Simulation summary

formula, symmetry, case, experimental value, method, volume [Å³/atom]
cubic BAs, F-43m, ε_biax = -1.6% in the (001) plane, unstrained BAs (F-43m): volume 13.63 Å³/atom (diffraction), GGA-PBEsol, 13.3
Au2CuInSn, P3m1, ε_biax = -4.5% in the (11-20) plane, -, CHGNet 0.3.0 (machine-learned potential), 20.9
cubic perovskite BaNbO3, Pm-3m, -0.75% uniaxial strain along [110], unstrained BaNbO3 (Pm-3m): volume 13.18 Å³/atom (diffraction), GGA-PBE, 14.0
MgZn4O5, Cm, ε_biax = -2.4% in the (100) plane, -, MACE-MPA-0 (machine-learned potential), 12.1